Computed values

crystal	space group	case	experiment	functional	result
SnGeBi4Se8	-	two-dimensional structure	-	LDA	calculated band gap E_g 0.4 eV
tellurium-I	-	(0001) biaxial strain, ε = +2%	unstrained Te (P3121): volume 34.00 Å³/atom (diffraction)	LDA	volume per atom 32 Å3/atom
rhombohedral WMoCrN3	R32, No. 155	-	-	SCAN	net spin moment 0.4 μ_B/atom
tetragonal SrPbTi2O6	I4mm, No. 107	in the BaSrTi2O6 lattice	Pb0.5Sr0.5TiO3 (alloy): optical gap 3.55 eV (film)	PBE	calculated band gap E_g 2.0 eV